DFT results

| Formula | Symmetry | expt. | Theory | Result |
|---|---|---|---|---|
| CaBa5 | P4/mmm, no. 123 | - | DFT-r2SCAN | calculated band gap 0.00 eV |
| PaNiCsS3 | P21/m, no. 11 | - | r2SCAN+rVV10 | magnetisation 0.004 T; spin polarisation at Fermi level 68 % |
| Ir4MnLa2Si3 | P-4m2, no. 115 | - | DFT-r2SCAN | mean Bader charge (La) 1.61 e; mean Bader charge (Mn) 0.74 e; mean Bader charge (Ir) -1.56 e; mean Bader charge (Si) 0.76 e |
| ZrHfN2 | P63/mmc, no. 194 | - | DFT-r2SCAN | sunlight absorbed by an opaque piece 43 %; daylight through a 10 nm film 20 %; width of hyperbolic range 0.00 eV; mean interband ε2 from 800 to 2500 nm 24 |
| MnRbICl2 | P21/m, no. 11 | - | r2SCAN+U+rVV10 shifted to the HSE06 gap | refractive index at 589 nm (nearly perpendicular to the ab plane) 1.75; refractive index at 589 nm (at 4° from b) 1.76; refractive index at 589 nm (along a) 1.81 |
| AgCo4Ti5 | P4/mmm, no. 123 | - | DFT-r2SCAN | reflectance (450 nm) 51 %; reflectance (550 nm) 46 %; reflectance (633 nm) 46 %; reflectance (650 nm) 47 % |
| AmCa2Na3O6 | C2/m, no. 12 | - | DFT-r2SCAN | volume 13.6 Å³ per atom |
| ZnNaSb | P4/nmm, no. 129 | - | DFT-r2SCAN | formation energy -0.41 eV per atom |
| TcRbO2F4 | P-421m, no. 113 | - | r2SCAN+rVV10 | energy above hull 12 meV/atom; cohesive energy 4.33 eV/atom; density 3.22 g/cm³ |
| KNaUBr6 | P-31c | - | DFT-HSE06 | calculated least direct gap 3.18 eV |
| CdI2-type MnI2 | - | MnI2 (P-3m1): band gap 4.4 eV (film, 1 layer, scanning tunnelling microscopy and spectroscopy) | DFT-HSE06 | calculated band gap 3.27 eV |
| RuYSr2O6 | Fm-3m, no. 225 | - | DFT-r2SCAN | electrons per atom (filled shells, Y 4d) 1.4; band centre from the valence band top (filled shells, Y 4d) -3.35 eV; electrons per atom (filled shells, Ru 4d) 5.5; band centre from the valence band top (filled shells, Ru 4d) -4.46 eV; electrons per atom (filled shells, O 2p) 5.0; band centre from the valence band top (filled shells, O 2p) -2.77 eV |